Computed values

Calculations on WSTe in R3m (at 1 GPa) with vdW-DF-cx yield a mean electron effective mass of 0.45 electron masses.
Calculations on ordered Nb0.5Ta1.5CrC3 in #143 with DFT (LDA) yield a density of states within about 0.4 eV of the Fermi level of 0.480 states/eV per atom.
Calculations on RuOS in #31 (biaxially strained by +0.8% in the (001) plane) with DFT-PBEsol yield a lattice constant a of 3.345 Å, a lattice constant b of 5.235 Å, a lattice constant c of 4.125 Å, a density of 6.855 g/cm³, a mean distance to the nearest neighbour of 1.877 Å and a shortest distance from Ru to its first shell of neighbours of 2.161 Å.
With DFT-PBE, we obtain for Ba2RuNbO6 in P4/mmm (+2% biaxial strain in the (001) plane) a net magnetic moment of 0.14 μB per atom.
Measurements on Al0.5Ga0.5N (alloy, P63mc) find an electronic permittivity of 4.4 (film, in the basal plane, infrared ellipsometry). Calculations on GaAlN2 in P3m1 with DFT-PBEsol yield a mean electronic relative permittivity of 5.235, a long-wavelength refractive index (mean over directions) of 2.288 and a birefringence (extraordinary less ordinary index) of 0.041.
With DFT-PBE, we obtain for wurtzite Si0.5Ge0.5 in #186 a bulk modulus of 74 GPa.
Calculations on SnPtS2Se2 in #10 with PBE+D3(BJ) yield a volume of 21.6 Å³ per atom.
Calculations on ordered Sn0.5Si0.5O2 in #216 with PBE+U (remark: without LO-TO splitting) yield a highest zone-center phonon frequency of 1061 cm⁻¹.
Calculations on ScGaO3 in #194 (biaxially strained by +2% in the (0001) plane, cell otherwise fixed) with PET-OMat-S (machine-learned potential) yield an energy relative to the unstrained cell of 11.12 meV/atom and a mean in-plane stress, positive in tension of 7.446 GPa.
Calculations on ordered Ge1.5Si1.5N4 in #166 (biaxially strained by +1.5% in the (0001) plane) with PBE+D3(BJ) yield a hole mass (harmonic mean over directions) of 0.859 m_e, an energy relative to the unstrained cell of 8.232 meV/atom and a mean in-plane stress, positive in tension of 9.491 GPa.
In experiments on NiAl (Pm-3m), the formation enthalpy is -28.3 kcal/mol (CsCl type, 298 K). With revPBE, we obtain for B2 NiAl in Pm-3m a formation energy of -0.64 eV per atom.
Calculations on Zr3Si3N8 in #166 with PET-OMat-S (machine-learned potential) yield a volume of 11.1 Å³ per atom.
Calculations on Mg2PBr in #160 with SevenNet-l3i5+D3(BJ) (machine-learned potential) yield a formation energy of -0.83 eV per atom.
Experimentally, unstrained Mn2CoAl (F-43m) has a saturation moment per atom of 0.5 μB (polycrystal, 5 K, SQUID magnetometry). Calculations on inverse Heusler Mn2CoAl in F-43m (on the lattice of Mn2CoSi) with r²SCAN+rVV10 yield a net magnetic moment of 1.93 μB per atom.
With DFT-PBEsol, we obtain for ordered Si0.5Sn0.5 in #166 a density of states within about 0.2 eV of the Fermi level of 0.252 states/eV per atom and a mean Fermi velocity of 4.487 10⁵ m/s.
With mBJ, we obtain for SnTiSi2O8 in Pmmm a mean electron effective mass of 1.12 electron masses.
Calculations on ordered Ge0.125Si0.875 in #6 with DFT-PBE yield a calculated band gap of 0.34 eV.
Calculations on ordered In0.5Al0.5Sb in #115 (under an applied pressure of 8 GPa) with HSE06@PBE yield a calculated band gap of 1.27 eV.
With DFT-PBEsol, we obtain for PbSiGe2 in #115 (remark: doubtful: differences from other cells or methods may come from unequal k-meshes, smearings or other settings) a bulk modulus of 56 GPa.
Calculations on Al4PAs2Sb in Pmm2 (+1% biaxial strain in the (001) plane) with DFT-r2SCAN yield a mean electron effective mass of 0.30 electron masses.
With PBE+D3(BJ), we obtain for WNbS4 in P-6m2 (-1% biaxial strain in the (0001) plane) a strain normal to the (0001) plane of 0.198 %.
Calculations on NdFeNi4 in #187 with SevenNet-l3i5 (machine-learned potential) yield a volume of 14.3 Å³ per atom.
With PBE+D3(BJ), we obtain for ordered WSe0.5Te1.5 in #156 (under an applied pressure of 1.5 GPa) a calculated band gap of 0.54 eV.
Calculations on TiVO4 in #119 (under uniaxial strain of -3.6% in the [001] direction) with MACE-MPA-0 (machine-learned potential) yield a volume of 11.5 Å³ per atom.